First-principles data

HSE06 gives Pt on the Si site (site 1 of 2) in alpha-Si3N4 (P31c) (1 in 12) a lattice parameter along the a axis of 7.771 Å, a cell parameter along the c axis of 5.642 Å, an average nearest-neighbor distance at the 4-coordinate dopant site of 1.983 Å and a ΔV_atom/V_atom of 2.760 %.
r2SCAN predicts that I on the Te site in Na3TeF (Pm-3m) (1 in 8) has a lattice parameter along the a axis of 4.707 Å, an average nearest-neighbor distance at the 12-coordinate dopant site of 3.417 Å and a ΔV_atom/V_atom of 3.058 %.
PBEsol gives Cd on the Mo site (site 1 of 2) in beta-MoMgO4 (C2/m) (1 in 4) a lattice parameter along the a axis of 10.98 Å, a b of 9.256 Å, a cell parameter along the c axis of 6.836 Å, an average nearest-neighbor distance at the 4-coordinate dopant site of 2.279 Å and a ΔV_atom/V_atom of 2.472 %.
Measurements on Ti3O5 (C2/c) find a = 10.115, b = 5.074, c = 7.182 Å (on the paper's own axes). r2SCAN gives γ-Ti3O5 (C2/c) a lattice parameter along the a axis of 10.09 Å, a b of 5.029 Å, a cell parameter along the c axis of 7.199 Å and a conventional-cell β of 112.2 °.